DFT results

At the PET-OMAD-S (machine-learned potential) level, rhombohedral NaBiSe₂ (space group R3̄m) shows an average volume per atom of 26.4 A^3/atom.

In experiments on unstrained PdCu (Pm-3m), the volume is 13.34 Å³/atom (diffraction). According to DFT (PBEsol), B2 PdCu (space group Pm-3m) (-1% uniaxial strain along [110]) has an average volume per atom of 13.0 A^3/atom.

According to DFT (PBEsol), tetragonal MgGa₂GeN₄ (space group I4̄) has an average volume per atom of 11.5 A^3/atom.

According to PET-MAD-S 1.6 (machine-learned potential), hexagonal TiZr₂NbN₄ (space group P6̄m2) has an average volume per atom of 11.1 A^3/atom.

As measured, Au (Fm-3m) at ambient pressure has a volume of 16.96 Å³/atom (diffraction). According to vdW-DF-cx, face-centered cubic Au (at 12 GPa) has an average volume per atom of 16.5 A^3/atom.

According to PBEsol+D3, rock-salt CaSe (space group Fm-3m) has an average volume per atom of 24.9 A^3/atom.

At the r2SCAN meta-GGA level, cubic HfNiGe (space group F4̄3m) (-3.6% biaxial strain in the (001) plane) shows an average volume per atom of 15.7 A^3/atom.

In experiments on LuH2 (Fm-3m), the volume is 10.62 Å³/atom (diffraction). At the r2SCAN meta-GGA level, fluorite-type LuH₂ (space group Fm3̄m) shows an average volume per atom of 10.4 A^3/atom.

According to r2SCAN meta-GGA, tetragonal HfNbC₂ (space group P4/mmm) (1 + 1 superlattice) has an average volume per atom of 11.8 A^3/atom.

In experiments on unstrained CdSe (P63mc), the volume is 28.05 Å³/atom (diffraction). At the PET-MAD-S 1.6 (machine-learned potential) level, cubic CdSe (space group F4̄3m) (+0.8% biaxial strain in the (001) plane) shows an average volume per atom of 29.0 A^3/atom.

Experimentally, PbSe (Fm-3m) has a volume of 28.67 Å³/atom (298 K, diffraction). According to PET-OMat-S (machine-learned potential), rock-salt PbSe (space group Fm3̄m) has an average volume per atom of 30.0 A^3/atom.

According to PET-OMat-S (machine-learned potential), trigonal GaSbBP₃ (space group P3m1) has an average volume per atom of 20.0 A^3/atom.